[r2SCAN+D3(BJ)] In3AlP3Bi (space group Cm): atomic volume = 26.5 A^3/atom
[DFT (PBEsol)] In2NAs (space group P-4m2), -0.8% biaxial strain parallel to (001): atomic volume = 21.0 A^3/atom
[r2SCAN meta-GGA] RbNa2CuS2 (space group I4/mmm): atomic volume = 27.0 A^3/atom
[r2SCAN meta-GGA] Ti2MoNi (space group Cmmm): atomic volume = 14.6 A^3/atom
[mBEEF] intermetallic Sc2ZrIn (space group P4/mmm), +1% biaxial strain parallel to (001): atomic volume = 23.2 A^3/atom
[HSE06 hybrid DFT] intermetallic NbTa2W3 (space group P2/m): atomic volume = 16.7 A^3/atom
[DFT (PBEsol)] Hf2N2S (space group Immm): atomic volume = 16.2 A^3/atom
[mBEEF] rubidium gold telluride RbAu3Te2 (space group P-3m1) (remark: doubtful: it relaxed to a cell whose proportions differ from the given one's by over 8%): atomic volume = 37.1 A^3/atom
[r2SCAN meta-GGA] tantalum nickel germanide TaNiGe (space group P6_3mc): atomic volume = 14.4 A^3/atom
[MACE-MPA-0 (machine-learned potential)] Li2SiS3 (space group Cmc2_1): atomic volume = 19.8 A^3/atom
[r2SCAN meta-GGA] intermetallic AgAu4Sn (space group F-43m): atomic volume = 19.8 A^3/atom
[OFR2] intermetallic InAuNiSn (space group P3m1), +1.5% biaxial strain parallel to (11-20): atomic volume = 19.4 A^3/atom
[r2SCAN meta-GGA] potassium manganese telluride KMnTe2 (space group I-4m2) (remark: doubtful: it relaxed to a cell whose proportions differ from the given one's by over 8%): atomic volume = 33.7 A^3/atom
[SCAN+rVV10] YScAs2 (space group R-3m): atomic volume = 22.3 A^3/atom
[PET-OMat-S (machine-learned potential)] lanthanum gallium selenide LaGaSe2 (space group Pmn2_1): atomic volume = 25.3 A^3/atom
[WC] intermetallic BaSrPdAg (space group F-43m): atomic volume = 27.4 A^3/atom
[DFT (PBEsol)] VFeSb (space group P63/mmc), +1.5% uniaxial strain along [1-100]: atomic volume = 14.2 A^3/atom
[HSE06 hybrid DFT] cesium indium cadmium bromide CsInCdBr6 (space group P312): atomic volume = 40.1 A^3/atom
[AM05] scandium indium nitride ScInN2 (space group P3m1): atomic volume = 14.8 A^3/atom
[Stillinger-Weber (force field)] CdZn4S4Te (space group R3m): atomic volume = 22.6 A^3/atom
[rVV10] In2IBr (space group P-1): atomic volume = 40.7 A^3/atom
[DFT-LDA] indium gallium aluminum arsenide InGa2AlAs4 (space group I-4): atomic volume = 23.5 A^3/atom
[rVV10] aurous iodide (space group P-3m1): atomic volume = 31.5 A^3/atom [experiment: AuI (P42/ncm): volume = 32.48 Å³/atom (diffraction)]
[DFT-LDA] magnesium zinc sulfide MgZn2S3 (space group R3m): atomic volume = 20.1 A^3/atom
[r2SCAN+D3(BJ)] copper(I) arsenide (space group Pm-3m): atomic volume = 22.8 A^3/atom [experiment: Cu3As (P-3c1): volume = 13.48 Å³/atom (diffraction)]
[PET-OMat-S+D3(BJ) (machine-learned potential)] In2GaAlSb2P2 (space group P1): atomic volume = 26.8 A^3/atom
[r2SCAN meta-GGA] scheelite-type strontium tungsten oxide: atomic volume = 14.7 A^3/atom
[HSE06 hybrid DFT] intermetallic La2Cu2Sn (space group Immm): atomic volume = 24.1 A^3/atom
[AM05] Hf2Nb2CN3 (space group Pmmm): atomic volume = 11.0 A^3/atom
[PET-OMAD-S (machine-learned potential)] intermetallic CrIr (space group Pmma): atomic volume = 12.6 A^3/atom
[PET-OMat-S (machine-learned potential)] rubidium magnesium thallium fluoride RbMgTlF4 (space group I4mm), -1.2% biaxial strain parallel to (001): atomic volume = 17.0 A^3/atom
[PET-MAD-S 1.6 (machine-learned potential)] AlIn3Si2S2 (space group C2): atomic volume = 25.6 A^3/atom